According to r²SCAN0, CaSnSe₂ in R3̄m, No. 166 has a calculated band gap of 2.24 eV. According to HSE06 hybrid DFT, germanium(IV) selenide in C222₁, No. 20 (same cell size and shape as SiSe₂) has a calculated band gap of 2.22 eV. Measurements on unstrained GeSe2 (amorphous, glass) find an optical gap of 2.24 eV (approximate). At the HSE06 hybrid DFT level, ordered Sr₀.₇₅Ba₀.₂₅O in Pm3̄m, No. 221 shows a calculated band gap of 3.92 eV. At the DFT (PBEsol) level, LiZrPdIn in F4̄3m, No. 216 shows a calculated band gap of 0.69 eV. According to DFT-LDA, CuCNS in P6₃mc, No. 186 ((101̄0) biaxial strain, ε = +1%) has a calculated band gap of 1.91 eV. In the lab, unstrained CuCNS (P63mc) shows a band gap of 3.6 eV. At the HSE06 hybrid DFT level, VPd₂Zn in P4/mmm, No. 123 (same cell size and shape as VPd₂Au) shows a calculated band gap of 0.00 eV. According to HSE06 hybrid DFT, CaPtAs2O8 in C2/m (+1% biaxial strain in the (001) plane) has a calculated band gap of 3.25 eV. At the HSE06 hybrid DFT level, hcp Ru in P63/mmc (+1.5% uniaxial strain along [11-20]) shows a calculated band gap of 0.00 eV. As measured, unstrained Ru (hexagonal, P63/mmc) has a band gap of 0 eV (a metal, no gap). According to r2SCAN meta-GGA, Li₆YLuAs₄ in C2/m, No. 12 ((100) biaxial strain, ε = +2%) has a calculated band gap of 0.48 eV. According to HSE06 hybrid DFT, Li₃BiSe₄ in Cmmm, No. 65 has a calculated band gap of 0.00 eV. At the r²SCAN+SOC level, Ga3AlAsSb3 in P3m1 (-2% uniaxial strain along [11-20]) shows a calculated band gap of 0.00 eV. At the HSE12s level, TaNbV₃ in Cm, No. 8 shows a calculated band gap of 0.00 eV. According to r2SCAN meta-GGA, TiAlSi in P6̄2m, No. 189 has a calculated band gap of 0.00 eV. At the CAM-B3LYP level, Mg₂Sn₂Se₃Te in Cm, No. 8 (-3% equibiaxial strain in (100), other strain components zero) shows a calculated band gap of 2.46 eV. According to r²SCANh, In₂Ga₂PSb₃ in P3m1, No. 156 has a calculated band gap of 0.35 eV. At the AM05 level, BaCaBiSbO₆ in R3, No. 146 shows a calculated band gap of 2.24 eV.